According to PET-OMAD-S (machine-learned potential), TaNbN (P4/nmm) has a cell volume per atom of 12.9 Å^3/atom.
According to MEAM (force field), MnFeCoNi5 intermetallic (Pmm2) (+0.5% biaxial strain in the (001) plane) has a cell volume per atom of 11.3 Å^3/atom.
Experiment gives LaAs (Fm-3m) a volume of 29.09 Å³/atom (diffraction). According to SevenNet-0 (machine-learned potential), rock-salt LaAs (Fm-3m) has a cell volume per atom of 29.5 Å^3/atom.
Experiment gives unstrained NbAs (I41md) a volume of 17.39 Å³/atom (diffraction). At the DFT (PBEsol) level, niobium monoarsenide (NbAs) (I4_1md) (+1.2% biaxial strain in the (001) plane) shows a cell volume per atom of 17.3 Å^3/atom.
Experimentally, YN (Fm-3m) has a volume of 14.50 Å³/atom (diffraction). According to DFT (PBEsol), rock-salt yttrium mononitride has a cell volume per atom of 14.3 Å^3/atom.
At the PBE+rVV10L level, Sc2AgNaTe2Se2 (P4/mmm) shows a cell volume per atom of 23.9 Å^3/atom.
As measured, CuAu (P4/mmm) has a volume of 14.39 Å³/atom (diffraction). At the DFT (PBE) level, L10 CuAu (P4/mmm) shows a cell volume per atom of 15.0 Å^3/atom.
At the GFN1-xTB (tight binding) level, indium gallium aluminum nitride (InGa6AlN8) (Pm) (+0.5% biaxial strain in the (010) plane) shows a cell volume per atom of 13.4 Å^3/atom.
At the MACE-MPA-0+D3(BJ) (machine-learned potential) level, ordered Sn0.5Ge0.5O2 (I-4) shows a cell volume per atom of 19.0 Å^3/atom.
Experimentally, unstrained ZnSb (Pbca) has a volume of 24.41 Å³/atom (diffraction). According to DFT (PBEsol), orthorhombic ZnSb (Pbca) (+1% uniaxial strain along [100]) has a cell volume per atom of 23.9 Å^3/atom.
At the DFT (PBE) level, PtPdCo4 intermetallic (R-3m) (remark: doubtful) shows a cell volume per atom of 13.9 Å^3/atom.
At the DFT (PBE) level, hafnium indium nitride (Hf3InN4) (Pm-3m) shows a cell volume per atom of 12.1 Å^3/atom.